| Formula | Symmetry | Case | Theory | Remark | Result | measured |
|---|---|---|---|---|---|---|
| InCl | Cmcm | - | HSE06+D3 | - | magnetic moment 0.00 Bohr magnetons per atom | - |
| PaCo | Cmcm, No. 63 | - | r2SCAN | - | magnetic moment 0.00 Bohr magnetons per atom | - |
| MnCrHfO7 | R-3, No. 148 | - | r2SCAN+U+rVV10 | the magnetic order is undecided | largest atomic magnetic moment 2.61 μ_B; Js 0.28 T; FM stabilisation energy against the most favourable competing order 0.0 meV per magnetic atom | - |
| CsAsS6 | Pmn21 | no spin | r2SCAN+rVV10 | - | ΔEf -0.39 eV/atom | - |
| Ca2VO3 | P-3m1, No. 164 | - | HSE06 | - | computed Eg^dir 3.15 eV; crystallographic density Dx 4.04 g/cm3; formation energy ΔEcp relative to the most competing phases 19 meV atom⁻¹ | - |
| CuBe2AlO4 | P-3m1 | (10-10) surface | r2SCAN | - | specific surface energy 1.38 J/m^2 | - |
| HPC-bismuth trioxide | - | nonmagnetic calculation | r2SCAN | - | mean atomic volume 15.2 A^3/atom | Bi2O3 (P-421c): volume = 16.88 Å³/atom (diffraction) |
| LiZn2BO4 | Pc, No. 7 | - | r2SCAN | - | mean atomic volume 9.4 A^3/atom | - |
| B20 ruthenium monosilicide | - | (201) slab | r2SCAN | - | specific surface energy 2.45 J/m^2 | - |
| KBaNb4WO9 | P4mm, No. 99 | - | r2SCAN | - | mean atomic volume 12.9 A^3/atom | - |
| Ni2BiTe | P4mm, No. 99 | - | r2SCAN | - | ΔEf 0.01 eV/atom | - |
| BaSnTeO6 | P312, No. 149 | - | r2SCAN | - | G 41 GPa; Young's modulus of elasticity 108 GPa | - |
| KTi3Si3As3 | Fmmm, No. 69 | - | r2SCAN | - | mean atomic volume 20.1 A^3/atom | - |
| Pb2AlTaO6 | Fm-3m | - | DD-r2SCANH with spin-orbit coupling | - | computed bandgap 3.87 eV | - |
| NaMg5Cr4Si5O20(AsO4) | I-4c2, No. 120 | - | r2SCAN+U | - | bulk elastic modulus 147 GPa | - |
| Tb4ReGa12 | Im-3m, No. 229 | - | r2SCAN | - | ΔEf -0.56 eV/atom | - |
| FrScO2 | P4/nmm, No. 129 | - | r2SCAN+rVV10 | - | magnetic moment 0.00 Bohr magnetons per atom | - |
| Pt3AlSi5 | Imm2 | - | r2SCAN | - | mean atomic volume 16.0 A^3/atom | - |
| AgCuAl2Se4 | I-42m, No. 121 | (105) slab | r2SCAN | - | specific surface energy 0.44 J/m^2 | - |
| Sr4Ta2O9 | P21/c | - | r2SCAN | - | crystallographic density Dx 6.60 g/cm3; formation energy ΔEcp relative to the most competing phases -7 meV atom⁻¹; atomization energy per atom 6.52 eV/atom | - |
| TiPtSi | F-43m | - | PBEsol | - | crystallographic density Dx 9.03 g/cm3; formation energy ΔEcp relative to the most competing phases 94 meV atom⁻¹ | - |
| Nb3Pb | P4/nmm, No. 129 | - | r2SCAN | - | magnetic moment 0.00 Bohr magnetons per atom | - |
| CmBN2 | R-3c, No. 167 | V_N^{×} | r2SCAN | - | change in net magnetic moment per vacancy 1 μ_B | - |
| K5As4 | P2_1, No. 4 | - | r2SCAN+rVV10 | with most of the surface rearranged | mean surface energy of the equilibrium morphology 0.26 J/m^2; Wulff area fraction of the main facet family 25 %; equilibrium crystal shape (ECS) flatness 1.25; crystal elongation from the Wulff construction 1.28; equilibrium morphology sphericity 0.91; formation energy of a 5 nm nanoparticle -0.418 eV/atom | - |
| BiReO5 | P-1, No. 2 | - | HSE06 | - | computed bandgap 3.38 eV | - |
| Hf2NbC2 | C2/c, No. 15 | - | r2SCAN | - | G 132 GPa; Young's modulus of elasticity 323 GPa | - |
| CsIr3O6 | Cmcm, No. 63 | - | r2SCAN | - | bulk elastic modulus 64 GPa | - |
| Ra2P | I4/mmm, No. 139 | - | r2SCAN+D4 | - | mean atomic volume 39.7 A^3/atom | - |
| Mg23ON15H | P1, No. 1 | - | r2SCANh | - | crystallographic density Dx 2.69 g/cm3 | - |
| ordered Zr0.5Ti0.5Si2B4H16F8 | C222, No. 21 | - | r2SCAN+rVV10 | - | mean atomic volume 10.8 A^3/atom | - |
| Y2AgSi3 | P6/mmm, No. 191 | - | r2SCAN | - | mean atomic volume 19.9 A^3/atom | - |
| Li5GaGe2O8 | P2_1, No. 4 | - | r2SCAN | - | ΔEf -2.14 eV/atom | - |